Computed values

According to r2SCAN+rVV10, strontium bromide iodide in P-62m, no. 189 has a volume of 33 Å³ per atom.
According to r2SCAN+rVV10, MnCaNH in R-3m, no. 166 has a volume of 12 Å³ per atom.
At the r²SCAN level, LaTiRuO6 in P42/m shows a volume of 13 Å³ per atom.
In experiments on NaBO2 (R-3c), the volume is 11.08 Å³/atom (diffraction). At the r²SCAN level, sodium metaborate in Pnma, no. 62 shows a volume of 11 Å³ per atom.
In the lab, Ba(BF4)2 (C2/m) shows a volume of 12.61 Å³/atom (200 K, diffraction). According to r²SCAN, barium tetrafluoroborate in C2/m, no. 12 has a volume of 13 Å³ per atom.
According to r2SCAN+U, NiAg2F8 in P-1, no. 2 has a volume of 13 Å³ per atom.
According to r2SCAN+rVV10, Tl3NaCl4 in Pm-3m, no. 221 has a volume of 31 Å³ per atom.
According to PBE, RbBrCl4 in I4/mcm, no. 140 has a volume of 35 Å³ per atom.
At the r2SCAN+rVV10 level, NiC4Bi2 in P21/m shows a volume of 16 Å³ per atom.
In the lab, BaThO3 (Pm-3m) shows a volume of 17.98 Å³/atom (diffraction). At the r²SCAN level, barium thorate in I4/mcm, no. 140 shows a volume of 18 Å³ per atom.
In experiments on AuK3Ge4 (Pmmn), the volume is 30.13 Å³/atom (diffraction). According to r2SCAN+rVV10, AuK3Ge4 in Pmmn, no. 59 has a volume of 30 Å³ per atom.
At the rev-vdW-DF2 level, Zr2NBr2 in P-3m1, no. 164 shows a volume of 20 Å³ per atom.